Simulation summary

* indium copper oxide (InCu3O2) (P2): DFT (r2SCAN) a-axis lattice constant 4.658 Å, unit-cell parameter b 4.288 Å, lattice parameter c 9.468 Å, ρ_calc 6.070 g/cm³, average nearest-neighbor distance ⟨dNN⟩ 1.912 Å, lattice angle β of the conventional cell 102.5 degrees
* Ba2CuO3 (Immm): DFT (r2SCAN) a-axis lattice constant 3.800 Å, unit-cell parameter b 4.118 Å, lattice parameter c 13.05 Å, ρ_calc 6.279 g/cm³, average nearest-neighbor distance ⟨dNN⟩ 2.196 Å, Cu–neighbour distance averaged over the 4 closest atoms 1.987 Å
* Si3P4 (P31c): DFT (r2SCAN) a-axis lattice constant 9.683 Å, lattice parameter c 7.061 Å, ρ_calc 2.412 g/cm³, average nearest-neighbor distance ⟨dNN⟩ 2.229 Å, Si–neighbour distance averaged over the 4 closest atoms 2.247 Å
* wurtzite BAs, -4.5% strain applied along the [0001] axis: DFT (r2SCAN) a-axis lattice constant 3.378 Å, lattice parameter c 5.327 Å, ρ_calc 5.408 g/cm³, average nearest-neighbor distance ⟨dNN⟩ 2.018 Å, minimum first-shell distance around As 2.018 Å, longest As bond length in the first coordination shell 2.054 Å [experimental value: unstrained BAs (F-43m): density 5.22 g/cm³]
* NaNCO (R3m): hybrid DFT (HSE06) a-axis lattice constant 3.647 Å, lattice parameter c 15.10 Å, ρ_calc 1.862 g/cm³, average nearest-neighbor distance ⟨dNN⟩ 1.510 Å [experimental value: a = 3.576, c = 15.1 Å, density 1.937 g/cm³ (F5_1 type)]
* La2AuAg3 intermetallic (Pmm2): DFT (r2SCAN) a-axis lattice constant 3.758 Å, unit-cell parameter b 4.778 Å, lattice parameter c 8.249 Å, ρ_calc 8.950 g/cm³, average nearest-neighbor distance ⟨dNN⟩ 2.922 Å, Ag–neighbour distance averaged over the 3 closest atoms 2.748 Å
* ZrWS2Te2 (P3m1), at 2 GPa: r2SCAN+rVV10 a-axis lattice constant 3.502 Å, lattice parameter c 12.89 Å, ρ_calc 7.209 g/cm³, average nearest-neighbor distance ⟨dNN⟩ 2.590 Å, minimum first-shell distance around S 2.462 Å, longest S bond length in the first coordination shell 2.499 Å
* barium lanthanum zinc sulfide (BaLa2ZnS5) (I4/mcm): DFT (r2SCAN) a-axis lattice constant 8.008 Å, lattice parameter c 13.68 Å, ρ_calc 4.853 g/cm³, average nearest-neighbor distance ⟨dNN⟩ 2.616 Å [experimental value: a = 7.982, c = 13.671 Å (tetragonal)]
* barium yttrium silver sulfide (Ba2YAg5S6) (C2/m): DFT (PBEsol) a-axis lattice constant 13.70 Å, unit-cell parameter b 4.134 Å, lattice parameter c 10.96 Å, ρ_calc 5.874 g/cm³, average nearest-neighbor distance ⟨dNN⟩ 2.593 Å, lattice angle β of the conventional cell 94.28 degrees [experimental value: a = 14.02, b = 4.18, c = 11.28 Å (295 K, Weissenberg X-ray photography, on the paper's own axes)]
* SrGeNb2O8 (C2/m), biaxial ε∥ = -2%, (001) plane: hybrid DFT (HSE06) a-axis lattice constant 8.702 Å, unit-cell parameter b 5.660 Å, lattice parameter c 7.256 Å, ρ_calc 4.406 g/cm³, average nearest-neighbor distance ⟨dNN⟩ 1.885 Å, minimum first-shell distance around Ge 1.839 Å
* scandium silver sulfide (ScAgS2) (C2): DFT (r2SCAN) a-axis lattice constant 6.462 Å, unit-cell parameter b 3.795 Å, lattice parameter c 6.532 Å, ρ_calc 4.542 g/cm³, average nearest-neighbor distance ⟨dNN⟩ 2.588 Å, lattice angle β of the conventional cell 97.99 degrees
* Mg5InAl (P4/mmm): DFT (r2SCAN) a-axis lattice constant 4.628 Å, lattice parameter c 7.586 Å, ρ_calc 2.692 g/cm³, average nearest-neighbor distance ⟨dNN⟩ 2.927 Å
* tantalum sulfide (TaS) (P63/mmc): DFT (r2SCAN) a-axis lattice constant 3.249 Å, lattice parameter c 6.693 Å, ρ_calc 11.56 g/cm³, average nearest-neighbor distance ⟨dNN⟩ 2.514 Å [experimental value: TaS (phase not stated): density 9.2 g/cm³]
* indium gallium aluminum nitride (InGaAl2N4) (Amm2), biaxial ε∥ = -0.5%, (001) plane: DFT (r2SCAN) a-axis lattice constant 3.204 Å, unit-cell parameter b 6.425 Å, lattice parameter c 9.189 Å, ρ_calc 5.171 g/cm³, average nearest-neighbor distance ⟨dNN⟩ 1.926 Å, minimum first-shell distance around In 2.091 Å
* Ga2S3 (Imm2): DFT (r2SCAN) a-axis lattice constant 3.676 Å, unit-cell parameter b 11.13 Å, lattice parameter c 5.359 Å, ρ_calc 3.569 g/cm³ [experimental value: Ga2S3 (α, monoclinic, Cc): density 3.74 g/cm³]
* NbRhCu4 intermetallic (F-43m), 6 GPa: DFT (r2SCAN) a-axis lattice constant 6.661 Å, ρ_calc 10.11 g/cm³, average nearest-neighbor distance ⟨dNN⟩ 2.486 Å, minimum first-shell distance around Rh 2.761 Å, longest Rh bond length in the first coordination shell 2.884 Å, volumetric change -2.698 %
* YScAsTe (R3m): DFT (r2SCAN) a-axis lattice constant 4.041 Å, lattice parameter c 21.19 Å, ρ_calc 5.593 g/cm³, average nearest-neighbor distance ⟨dNN⟩ 2.822 Å
* gallium aluminum antimonide (Ga4AlSb5) (I-4): hybrid DFT (HSE06) a-axis lattice constant 9.717 Å, lattice parameter c 6.146 Å, ρ_calc 5.235 g/cm³, average nearest-neighbor distance ⟨dNN⟩ 2.660 Å
* HfAuGa (P-6m2): DFT (r2SCAN) (remark: doubtful: the cell's symmetry or starting geometry may have kept it from a lower structure) a-axis lattice constant 4.418 Å, lattice parameter c 6.318 Å, ρ_calc 13.84 g/cm³, average nearest-neighbor distance ⟨dNN⟩ 2.688 Å
* Ca5B3O9F (Cm), +1.5% strain applied along the [010] axis: DFT (r2SCAN) a-axis lattice constant 8.084 Å, unit-cell parameter b 16.28 Å, lattice parameter c 3.522 Å, ρ_calc 2.886 g/cm³, average nearest-neighbor distance ⟨dNN⟩ 1.688 Å, minimum first-shell distance around F 2.356 Å [experimental value: Ca5B3O9F (Cm): a = 8.129, b = 16.051, c = 3.539 Å (diffraction structure determination, on the paper's own axes)]
* In3BN2P2 (P-4m2), -0.75% biaxial strain in the (001) plane: DFT (r2SCAN) a-axis lattice constant 3.526 Å, lattice parameter c 10.71 Å, ρ_calc 5.554 g/cm³, average nearest-neighbor distance ⟨dNN⟩ 2.127 Å, minimum first-shell distance around B 2.059 Å, longest B bond length in the first coordination shell 2.059 Å
* KAs4O6Cl (P6/mmm): DFT (r2SCAN) a-axis lattice constant 5.257 Å, lattice parameter c 8.925 Å, ρ_calc 3.655 g/cm³, average nearest-neighbor distance ⟨dNN⟩ 2.060 Å [experimental value: a = 5.252, c = 8.88 Å (X-ray diffraction)]
* scandium iron oxide (Sc3FeO) (Pm-3m), biaxial ε∥ = -1.5%, (111) plane: DFT (r2SCAN) a-axis lattice constant 4.322 Å, ρ_calc 4.253 g/cm³, average nearest-neighbor distance ⟨dNN⟩ 2.335 Å, minimum first-shell distance around O 2.161 Å, longest O bond length in the first coordination shell 2.161 Å, (111) out-of-plane strain 0.944 %
* scandium sulfide (Sc2S) (P-3m1), +1.2% strain applied along the [1-100] axis: DFT (r2SCAN) a-axis lattice constant 3.570 Å, lattice parameter c 5.729 Å, ρ_calc 3.228 g/cm³, average nearest-neighbor distance ⟨dNN⟩ 2.564 Å, minimum first-shell distance around S 2.564 Å, longest S bond length in the first coordination shell 2.569 Å
* MnFeZn4 intermetallic (P4/mmm): DFT (r2SCAN) a-axis lattice constant 2.711 Å, lattice parameter c 11.12 Å, ρ_calc 7.569 g/cm³, average nearest-neighbor distance ⟨dNN⟩ 2.653 Å, minimum first-shell distance around Mn 2.698 Å, longest Mn bond length in the first coordination shell 2.711 Å
* Sn2TaSe4Te2 (C2/m), biaxial ε∥ = +1%, (001) plane: rVV10 a-axis lattice constant 14.19 Å, unit-cell parameter b 3.858 Å, lattice parameter c 9.534 Å, ρ_calc 6.384 g/cm³, average nearest-neighbor distance ⟨dNN⟩ 2.731 Å, minimum first-shell distance around Se 2.653 Å
* YPtPdIn (F-43m): DFT (r2SCAN) a-axis lattice constant 6.752 Å, ρ_calc 10.90 g/cm³, average nearest-neighbor distance ⟨dNN⟩ 2.924 Å
* Ge5Si (I-4m2): DFT (r2SCAN) a-axis lattice constant 3.982 Å, lattice parameter c 16.89 Å, ρ_calc 4.851 g/cm³, average nearest-neighbor distance ⟨dNN⟩ 2.431 Å
* platinum nickel palladium silicide (Pt4NiPd3Si4) (I-42m): DFT (PBEsol) a-axis lattice constant 5.201 Å, lattice parameter c 12.34 Å, ρ_calc 12.64 g/cm³, average nearest-neighbor distance ⟨dNN⟩ 2.347 Å
* iron oxide (FeO2) (P42nm): DFT (PBEsol) a-axis lattice constant 4.291 Å, lattice parameter c 2.817 Å, ρ_calc 5.624 g/cm³, average nearest-neighbor distance ⟨dNN⟩ 1.828 Å, minimum first-shell distance around O 1.828 Å, longest O bond length in the first coordination shell 1.859 Å
* GaAlInB2N5 (Cm), biaxial ε∥ = -0.8%, (001) plane: DFT (r2SCAN) a-axis lattice constant 15.36 Å, unit-cell parameter b 2.924 Å, lattice parameter c 4.323 Å, ρ_calc 5.393 g/cm³, average nearest-neighbor distance ⟨dNN⟩ 1.707 Å, minimum first-shell distance around Al 1.860 Å
* TiNi2In intermetallic (Fm-3m): DFT (r2SCAN) a-axis lattice constant 6.072 Å, ρ_calc 8.311 g/cm³, average nearest-neighbor distance ⟨dNN⟩ 2.629 Å [experimental value: a = 6.098 Å (X-ray diffraction)]